Simulation summary

Crystal, Space group, System, Functional, Volume [Å³/atom], experimental value
Al7Mg3Ni4Sc2, Cm, -, r2SCAN meta-GGA, 16.0, -
C2InLa6Mg, Pmc21, -, r2SCAN+rVV10, 29.0, -
YPdTl, P-62m, -, r2SCAN meta-GGA, 22.1, volume = 21.67 Å³/atom (diffraction)
P2PbSe6Sr, P-1, -, r2SCAN+rVV10, 26.4, -
AlB2Fe2, Cmmm, -, r2SCAN meta-GGA, 9.1, volume = 9.28 Å³/atom (diffraction)
AgCl6CsSi, P-1, -, r2SCAN meta-GGA, 30.1, -
Rb2SrTa2O7, I4/mmm, -, r2SCAN meta-GGA, 15.0, -
LaNi2Ge2, I4/mmm, -, DFT (PBEsol), 16.9, -
B3C2Nb4, Cmcm, -, DFT (PBE), 10.7, volume = 10.55 Å³/atom (diffraction)
AgBa2O6U, I4/mmm, -, r2SCAN+U, 16.1, -
TaI4Br, Pmmn, -, r2SCAN+rVV10, 44.2, -
Li2AgBi, F-43m, -, r2SCAN meta-GGA, 19.6, volume = 19.10 Å³/atom (diffraction)
Cu2SiTe4Zn, Pc, -, r2SCAN meta-GGA, 26.6, -
NaBa2LaSi2O8, P-3m1, -, HSE06 hybrid DFT, 14.1, -
Lu2AuO2F3, R-3m, -, r2SCAN meta-GGA, 14.7, -
As2Pd3SbSc3, P-62m, -, r2SCAN meta-GGA, 18.1, -
F8MnNi, Imm2, -, r2SCAN+U, 11.0, -
strontium nickelate, Pnma, -, r2SCAN+U, 12.0, -
HfNa2Sb2, P-3m1, non-spin-polarized, r2SCAN+rVV10, 27.1, -
Cu4NaSe3Te, P-6m2, -, r2SCAN meta-GGA, 20.6, -
Al4OsRe2Si2, P4/mmm, -, r2SCAN meta-GGA, 13.6, -
K2ReF6, Fm-3m, -, r2SCAN meta-GGA, 16.2, K2ReF6 (P-3m1): volume = 15.34 Å³/atom (diffraction)
Ca2MoO6U, P21/c, -, r2SCAN+U, 13.4, -
Li2MgGeO4, Imma, -, r2SCAN meta-GGA, 8.7, -
HgHo3, P63/mmc, -, r2SCAN meta-GGA, 26.9, -
SnP2Se6, R3, -, r2SCAN+rVV10, 26.0, -
AuBrClTl, Ima2, -, r2SCAN meta-GGA, 30.3, -
AgF4Na2, P21/c, -, r2SCAN meta-GGA, 13.5, -
RbI3, Pa-3, -, r2SCAN+rVV10, 45.3, -
Ca3Ir2O12Ti2, Pm, -, r2SCAN+rVV10, 11.5, -
fergusonite yttrium orthoniobate, C2/c, -, DFT (PBE), 12.6, volume = 12.36 Å³/atom (diffraction)
H7Li4N3, C2, -, HSE06 hybrid DFT, 8.9, -